First-principles data

[DFT (PBE)] Ti2Ag [I4/mmm], (001)-oriented surface, 6.0 Å film: electronic DOS in a window of about ±0.2 eV centered on the Fermi energy = 2.358 states/eV per atom
[PBE0@PBE] boron nitride (BN) [P-6m2], free-standing 2D crystal, 2 layers: calculated direct band gap = 6.659 eV [expt.: BN (hexagonal (layered), P63/mmc): smallest direct gap 6.42 eV (film, 300 K, photocurrent excitation spectroscopy)]
[DFT-LDA] Pd2Se3S [Pc], As substituting for Se (site 2 of 3), 16.7% As: electronic DOS in a window of about ±0.4 eV centered on the Fermi energy = 0.525 states/eV per atom
[DFT-LDA] MgCd2Zn3Se6 [P31m]: effective mass of electrons = 0.09 m0
[DFT (PBE)] AgAl [P-6m2], neutral Ag vacancy, 36-atom cell (remark: doubtful): electronic DOS in a window of about ±0.4 eV centered on the Fermi energy = 0.258 states/eV per atom
[BLYP] CaF2-type cobalt disilicide, neutral Si antisite on the Co site, 24-atom cell, Si-rich (remark: doubtful: it includes the strain energy of another functional's geometry): defect formation enthalpy ΔHf = 2.73 eV
[DFT (PBEsol)] KLaTiO4 [P4/nmm], (100)-oriented surface, 3.8 Å film: mean nearest-neighbour distance = 2.057 angstrom, film thickness (nucleus to nucleus) = 4.181 angstrom, minimum atomic pair distance r_min = 1.713 angstrom
[MACE-MPA-0 (machine-learned potential)] SnGe3Si8 [P3m1], neutral Li interstitial, 36-atom cell, from the pure elements: defect formation enthalpy ΔHf = 0.03 eV
[SevenNet-l3i5+D3(BJ) (machine-learned potential)] In2Ga4SeS5 [Cm], free-standing 2D crystal, 1 layer: cleavage energy Ecl = 0.27 J/m²
[DFT-LDA] LiNbS3 [R-3]: calculated VBM–CBM gap = 0.86 eV
[DFT-LDA] hafnon (hafnium orthosilicate), Bi-on-Hf substitution, 1 in 6 (remark: doubtful): substitution energy E_sub = 8.85 eV
[HSE06 hybrid DFT] CaGa2As2 [R-3m], (11-20)-oriented surface, 4.0 Å film: calculated direct band gap = 1.709 eV